Computed values

1. Ga4AlP3As2 in R3m: PET-MAD-S 1.6 (machine-learned potential) elastic constant C44 39.65 GPa, Poisson's ratio (Hill average) 0.242, Vickers hardness (empirical estimate) 6.791 GPa, longitudinal speed of sound in a polycrystal 5.558 km/s, transverse speed of sound in a polycrystal 3.243 km/s, elastic Debye temperature 386.3 K
2. BaSrCa3O5 in Cm: GGA-PBEsol mean electron mass 0.54 m_e
3. Mg5S2SeTe2 in Cm: GGA-PBEsol mean electronic relative permittivity 5.036, long-wavelength refractive index (mean over directions) 2.244
4. VW2N3 in Cm: HSE (remark: doubtful: it includes the strain energy of another functional's geometry) energy of formation -0.5 eV/atom
5. Zn3TaVO8 in Cmc2_1: GGA-PBEsol (remark: doubtful) mean electron mass 4.38 m_e
6. α-HgS: DD-r²SCANH computed band gap 2.3 eV; vs experimental value: band gap = 2.0 eV (α (cinnabar, hexagonal))
7. TaNbW10 in P-1: PET-MAD-S 1.6 (machine-learned potential) volume 16 Å³/atom
8. SnGeSi6 in Pmm2, pressure: 1 GPa: HSE longest distance from Ge to its first shell of neighbours 2.406 Å, change in volume -1.135 %
9. CsBaAs in P4/nmm: LDA lowest optical phonon at the zone centre (negative if imaginary) 26.41 cm⁻¹
10. BaPtSn3 in I4mm: r²SCAN+rVV10 computed band gap 0.0 eV
11. Pb3ZnSSe3 in Amm2: LDA volume 26 Å³/atom
12. LiSeSbS in Pm, +4.5% shear strain between [001] and [010]: PET-OMat-S (machine-learned potential) energy relative to the unstrained cell 3.191 meV/atom, shear stress 0.208 GPa
13. NbP2 in C2/m, +2.4% uniaxial strain along [010]: GGA-PBEsol (remark: without LO-TO splitting) top optical phonon 441 cm-1
14. Hf3Mo2WN6 in R32: GGA-PBEsol volume 12 Å³/atom
15. PtAlSn in F-43m: r²SCAN lattice constant a 6.167 Å, density 9.652 g/cm³, mean distance to the nearest neighbour 2.670 Å
16. Sc6WO12 in R-3: GGA-PBEsol volume 11 Å³/atom; vs experimental value: volume = 11.66 Å³/atom (diffraction)
17. YCd2SbO6 in R3, shear strain of +0.75% between the [0001] and [11-20] directions: GGA-PBEsol energy relative to the unstrained cell 0.162 meV/atom, shear stress 0.529 GPa
18. CuHg2AlTe4 in I-4: HSE computed band gap 1.0 eV
19. TiCr2 in Fd-3m, +0.5% [111] uniaxial strain: GGA-PBEsol lowest optical phonon at the zone centre (negative if imaginary) 234.1 cm⁻¹
20. AgBa2Br5 in C2/c: PET-OMat-S (machine-learned potential) volume 34 Å³/atom
21. LiNbO2 in P63/mmc: evGW@r²SCAN computed band gap 2.7 eV
22. YLuTa2O8 in C2: MS0 volume 12 Å³/atom
23. CaCuZn2Sn in Fmm2: GGA-PBEsol density of states within about 0.4 eV of the Fermi level 0.441 states/eV per atom, highest zone-centre vibration of the computed cell 215.1 cm⁻¹
24. LaNbO4 in P4/nbm: SevenNet-0 (machine-learned potential) volume 14 Å³/atom; vs experimental value: LaNbO4 (C2/c): volume = 13.85 Å³/atom (diffraction)